When a 2D sheet of Al2GeI2 is calculated with DFT-LDA, the DOS within ~0.2 eV of E_F is 0.221 states/eV per atom.
When NaLaTi2O6 (space group P4/mmm) is calculated with SevenNet-l3i5 (machine-learned potential), the formation enthalpy is -3.0 eV per atom.
When a 2D sheet of ZrSeTe (180°-twisted bilayer, Te-on-Zr stacking) is calculated with HSEsol, the calculated minimum direct band gap is 0.970 eV.
When ReMoS2TeSe (space group No. 6) (1/1 superlattice) is calculated with PBE+D3(BJ), the mean atomic volume is 19 Å3/atom.
When VGeSe4 (space group No. 164) (2/2 superlattice) is calculated with PBE+D3(BJ), the electron spin polarization in an energy window around E_F is 44.65 % and the maximum spin magnetic moment on a single atom is 1.121 Bohr magnetons.
We ran PBE+D3(BJ) on a sheet of Tl2O (two layers, parallel, Tl over O) and found that its VBM depth below vacuum is 4.8 eV.
We ran DFT-LDA on InBPSb (space group No. 156) and found that its mean atomic volume is 21 Å3/atom.
When a 2D sheet of PtSeTe (180°-twisted bilayer, Te-on-Se stacking) is calculated with PBE+D3(BJ) (remark: doubtful), the CBM depth below vacuum is 5.1 eV.
We ran rev-vdW-DF2 on a sheet of SnSTe and found that its DOS within ~0.2 eV of E_F is 0.441 states/eV per atom.
We ran PET-OMat-S (machine-learned potential) on Au2PtPd (space group No. 187) (1/1 superlattice) and found that its formation enthalpy is 0.0 eV per atom.
We ran PET-OMAD-S (machine-learned potential) on GaInSeS (space group No. 6) (3/3 superlattice) and found that its mean atomic volume is 23 Å3/atom.
When Pt2Ti2SiGe (space group No. 115) (1/1 superlattice) is calculated with DFT-LDA, the hole effective mass (harmonic mean over directions) is 0.704 m_e.
When a 2D sheet of GeC is calculated with HSE, the calculated minimum direct band gap is 2.908 eV.
When hcp Ag is calculated with PET-MAD-S 1.6 (machine-learned potential), the mean atomic volume is 17 Å3/atom. When it is measured, the volume is 17.81 Å³/atom (diffraction).
We ran DFT-LDA on HfZrSn2S4Se4 (space group P3m1) (1 + 1 superlattice) and found that its CBM effective mass is 0.50 m_e.
When Ga3AsSb2 (space group No. 156) is calculated with PET-OMat-S (machine-learned potential), the formation enthalpy is -0.2 eV per atom.
When a 2D sheet of Sb2Se2Te (parallel bilayer, Se-on-Te stacking) is calculated with PBE+D3(BJ), the calculated minimum direct band gap is 0.536 eV.
We ran PBE+D3(BJ) on 3R-MoSSe and found that its bulk modulus K is 60 GPa.
We ran GGA-PBEsol on Zn4S2TeSe (space group No. 115) (3/3 superlattice) and found that its mean atomic volume is 22 Å3/atom.
We ran r²SCAN on a 2D sheet of ZrS2 (double layer, interlayer rotation 180°, S over a subsurface S site) and found that its VBM depth below vacuum is 6.7 eV.
When ZrSnHf2O8 (space group Cmmm) (2 + 2 superlattice) is calculated with GGA-PBE, the ρ is 7.519 g/cc, the average nearest-neighbor distance is 2.096 Å, the lattice parameter a is 6.876 Å, the b-axis lattice constant is 6.897 Å, the cell length c is 12.94 Å and the mean interatomic distance between tin and its 6 nearest neighbouring atoms is 2.101 Å.
We ran PET-OMat-S (machine-learned potential) on CoRhCr2 (space group No. 225) and found that its formation enthalpy is 0.2 eV per atom.
We ran DFT-LDA on MoRu2Co (space group P-6m2) and found that its mean atomic volume is 13 Å3/atom.
We ran PBE+D3 on a 2D sheet of Sb2SeTe2 (untwisted bilayer, Se over deeper-lying Te) (remark: doubtful) and found that its VBM depth below vacuum is 4.2 eV.